Simulation summary

We ran rev-vdW-DF2 on TiMoSeTe3 in P3m1, No. 156 and found that its cell volume per atom is 24.9 A^3/atom.
When 2H-NbS2 (at a pressure of 2 GPa) is calculated with rev-vdW-DF2, the cell volume per atom is 18.7 A^3/atom.
We ran PET-OMat-S (machine-learned potential) on TiMoCSi in R3m, No. 160 (sheared by +1.2% between the [11-20] and [1-100] axes) and found that its E_strained − E_unstrained is 0.348 meV per atom and its shear component of the stress tensor is 0.715 GPa.
When MgFe4As10 in R3m, No. 160 is calculated with GGA-PBE, the formation energy from the elements is 0.20 eV atom⁻¹.
When InGaTe2 in I222 is calculated with GGA-PBE, the cell volume per atom is 30.9 A^3/atom.
As measured, unstrained SiO2 (P6222) has a volume of 13.23 Å³/atom (diffraction). When high quartz (SiO2) (+1.5% [1-100] uniaxial strain) is calculated with r²SCAN, the cell volume per atom is 13.7 A^3/atom.
When BaO2 (I4/mmm) is measured, the volume is 16.52 Å³/atom (diffraction). We ran MACE-MPA-0 (machine-learned potential) on tetragonal BaO2 and found that its cell volume per atom is 17.4 A^3/atom.
We ran SevenNet-l3i5 (machine-learned potential) on MgGeN2 in P3m1, No. 156 and found that its cell volume per atom is 12.3 A^3/atom.
When WFe2B3 in Amm2, No. 38 is calculated with SevenNet-l3i5 (machine-learned potential), the VRH shear modulus G is 104.2 GPa and the Young's modulus (Voigt–Reuss–Hill average) is 276.5 GPa.
Measurements on PbTiO3 (P4mm) find a volume of 12.66 Å³/atom (90 K, diffraction). When tetragonal perovskite PbTiO3 is calculated with PET-OMat-S (machine-learned potential), the cell volume per atom is 14.0 A^3/atom.
When Pb2TiMoO6 in Fm-3m, No. 225 is calculated with GGA-PBE (remark: doubtful), the total magnetic moment per atom is 0.07 μB/atom.
We ran r²SCAN on Rb2PtS2 in Immm (-3.6% uniaxial strain along [100]) and found that its calculated minimum direct band gap is 2.148 eV.
We ran GGA-PBE on ordered Hf0.5Ti0.5Si in Cmmm, No. 65 (remark: doubtful) and found that its average electron speed at the Fermi level is 3.909 10⁵ m/s.
We ran MACE-MPA-0 (machine-learned potential) on Ta3NbRu4 in Pmmm and found that its formation energy from the elements is -0.30 eV atom⁻¹.
When unstrained H2O (R-3) is measured, the volume is 8.45 Å³/atom (diffraction). When H2O in P42nm (+2.4% uniaxial strain along [001]) is calculated with rev-vdW-DF2, the cell volume per atom is 6.2 A^3/atom.
We ran GGA-PBEsol on Au2CuSn3 in R-3c, No. 167 (at a pressure of 4.5 GPa) (remark: doubtful: the average over energy may be far from the value at the Fermi level itself, and can even change the other way) and found that its D(E) averaged from about 0.4 eV below to about 0.4 eV above EF is 0.332 states/eV per atom.
We ran GGA-PBE on AuCrTe2 in P-3m1 (-1% biaxial strain in the (11-20) plane) and found that its D(E) averaged from about 0.2 eV below to about 0.2 eV above EF is 0.360 states/eV per atom, its average electron speed at the Fermi level is 5.170 10⁵ m/s, its electron spin polarization in an energy window around EF is 27.09 %, its maximum local spin moment is 3.208 μB, its E_strained − E_unstrained is 1.202 meV per atom and its mean in-plane stress σ∥ (positive = tensile) is -0.768 GPa.
When GeHf2O6 in C222, No. 21 is calculated with GGA-PBEsol (remark: doubtful: it includes the strain energy of another functional's geometry), the formation energy from the elements is -2.76 eV atom⁻¹.
When In4Al2P3As3 in Pmm2 is calculated with AM05, the calculated band gap is 0.70 eV.
When NaSrNiO3 in Cmce, No. 64 is calculated with PBE+U, the unit cell dimension a is 5.580 Å, the length of lattice vector b is 10.91 Å and the c-axis length is 11.84 Å.
When MgLu2O4 in I4/mmm, No. 139 (at a pressure of 1.5 GPa) is calculated with GGA-PBE (remark: doubtful), the minimum optical phonon frequency ω_min at the Γ point (imaginary modes negative) is -170.4 cm-1.
We ran MACE-MPA-0 (machine-learned potential) on Sc6InN7 in C2/m, No. 12 and found that its minimum optical phonon frequency ω_min at the Γ point (imaginary modes negative) is 143.1 cm-1.
We ran MACE-MPA-0 (machine-learned potential) on ordered Sn0.3Ge0.6Si0.1 in R3m, No. 160 (+1% equibiaxial strain in (0001)) and found that its E_strained − E_unstrained is 1.776 meV per atom and its mean in-plane stress σ∥ (positive = tensile) is 1.055 GPa.
We ran GGA-PBE on ZrTaC2 in P2/m, No. 10 and found that its cell volume per atom is 12.0 A^3/atom.